Simulation summary

DFT-r2SCAN gives half-Heusler TaFeSb (F-43m) a calculated density of 11.52 g/cm3, a decomposition energy ΔEd (compound minus competing phases) of -55 meV per atom and an atomisation energy per atom of 5.24 eV per atom.
DFT-HSE06 gives RaBaPbTeO₆ (P2₁/m, no. 11) a volume of 16.5 A^3/atom.
DFT-r2SCAN gives LaNi₄PdSb₃ (Cmcm, no. 63) (NM calculation) a calculated density of 8.56 g/cm3, an atomisation energy per atom of 4.27 eV per atom and a total DOS at the Fermi energy of 0.474 per eV per atom.
an optimally tuned hybrid (PBE-based) predicts that Li₂BaW₂O₈ (P3̄, no. 147) has a tuned amount of Fock exchange in the short range of 31.3 % and a second central moment of the Wannier function used in the tuning procedure of 3.28 Å².
DFT-r2SCAN predicts that LaBiOS2 (P21/m) has an ion-clamped dielectric constant (r²SCAN) of 10.23.
DFT-r2SCAN predicts that NaTmPt₄ (F4̄3m, no. 216) has a calculated density of 15.09 g/cm3 and a total DOS at the Fermi energy of 0.836 per eV per atom.
r²SCAN+D3 gives LaSeCl (Pnma, no. 62) a volume of 25.1 A^3/atom.
DD-r²SCANH predicts that alpha-NaVO3 (C2/c) has a DD-r2SCANH minimum direct gap minus fundamental gap of 0.03 eV.
DFT-r2SCAN predicts that AuVO₄ (C2/c, no. 15) has a B0 of 77 GPa.
DFT-HSE06 gives Tl₂BaI₄ (Cmmm, no. 65) a computed Eg (direct) of 3.11 eV.
When Nb3Si (A15, Pm-3n) is measured, the band gap is 0 eV (a metal, no gap). DFT-r2SCAN gives Nb3Si (I-4) a computed Eg of 0.00 eV.
In the lab, CrB (Cmcm) shows a volume of 8.50 Å³/atom (diffraction). DFT-r2SCAN gives tetragonal chromium monoboride (NM calculation) a volume of 8.2 A^3/atom.
r²SCAN+rVV10 predicts that RbCo₂GeO₆ (P312, no. 149) has a calculated density of 4.50 g/cm3 and an atomisation energy per atom of 4.81 eV per atom.
DFT-r2SCAN gives CsBaAlF₆ (R3̄m, no. 166) a ΔHf of -3.86 eV per atom.
Measurements on Tl2Hg3Se4 (C2/c) find an optical gap of 1.57 eV (at an unstated temperature). DFT-HSE06 predicts that Tl2Hg3Se4 (Pnna) has a computed Eg (direct) of 1.19 eV.
As measured, Ag3Hf2F14 (C2/m) has a volume of 14.76 Å³/atom (diffraction). DFT-r2SCAN predicts that Ag₃Hf₂F₁₄ (C2/m, no. 12) has a volume of 15.0 A^3/atom.
r²SCAN+U predicts that LiLa2MoO6 (P21/c) has a current spin polarization along the optimal direction of 0.0 %, a maximum altermagnetic spin splitting of 0.00 eV, an average altermagnetic spin splitting of 0.000 eV and an energy gain of the most stable altermagnetic configuration over the lowest non-altermagnetic one of -2.3 meV per magnetic atom.
DFT-HSE06 predicts that HgSi₂H₆ (P2₁/c, no. 14) has a computed Eg of 3.33 eV.
DFT-r2SCAN gives Ru3Rh2Si5 (P4/mmm) a ΔHf of -0.58 eV per atom.
r²SCAN+rVV10 gives RbCaSb (P-6m2) a ΔHf of -0.72 eV per atom.
r²SCAN+rVV10 gives SrSb₃ (C2/m, no. 12) a calculated density of 5.85 g/cm3, a decomposition energy ΔEd (compound minus competing phases) of 3 meV per atom, an atomisation energy per atom of 3.19 eV per atom and a total DOS at the Fermi energy of 0.16 per eV per atom.
In experiments on BaCl2 (Fm-3m), the volume is 32.95 Å³/atom (diffraction). r²SCAN0 predicts that cubic barium dichloride has a volume of 32.8 A^3/atom.
DFT-r2SCAN predicts that Mg₄Mn₅(AsO₄)₆ (P2₁/c, no. 14) (element: Mg) has a mean binding energy of the Mg of 5.89 eV per atom, a mean voltage for removing all the Mg of 2.94 V, a swelling with the Mg, against the emptied crystal of 14.1 %, an energy above rivals with all the Mg removed of 86 meV per atom and a mean voltage of taking out all its Mg of 2.94 V.
HSEsol gives lithium calcium orthosilicate (I4̄2m, no. 121) a net magnetic moment μ of 0.00 μB per atom.
r²SCAN+D4 gives BiBrCl₂ (P2₁/c, no. 14) a ΔHf of -1.07 eV per atom.
DFT-HSE06 gives CsIrS₂ (R3̄m, no. 166) a computed Eg (direct) of 2.48 eV.
spin-polarised G0W0@HSE06 (with PBE+U's spin-orbit coupling added) gives perovskite KVF3 (Pm-3m) an energy separation between spin-up and spin-down conduction band minima from one-shot GW on HSE06 with spin-orbit interaction of 0.00 eV, a QP band gap Eg (G0W0/HSE06, with SOC) of 5.73 eV and a HSE06+G0W0+SOC energy of the lowest empty d level relative to the conduction band minimum of 2.34 eV.
r²SCAN+U gives CsNi4F12 (R3) an energy difference ΔE = E(AFM) − E(FM) with both states in the same structure of 14.8 meV per magnetic atom, a change in the magnetic energy difference (antiparallel minus parallel) per 1% volume increase of -0.24 meV per magnetic atom, a volume change on going from antiparallel to parallel spin order of -0.10 % and a ratio of local moment magnitudes in the ferromagnetic state to those in the antiferromagnetic state of 1.01.
DFT-r2SCAN predicts that LiRu₄ZnP₄ (I4mm, no. 107) has a net magnetic moment μ of 0.00 μB per atom.
PBEsol+DMFT at 600 K gives Mn3O4 (Pbcm) (double counting: following, kelvin: 600) a relative spectral weight of the magnetic ions at the poorer edge of that gap of 65 %.
r²SCAN+U fit to orders, Monte Carlo gives NiCrF₆ (R3̄, no. 148) a TC (energy-mapping method) of 40 K.
r²SCAN+rVV10 gives calcium chloride iodide (R3̄m, no. 166) a volume of 32.5 A^3/atom.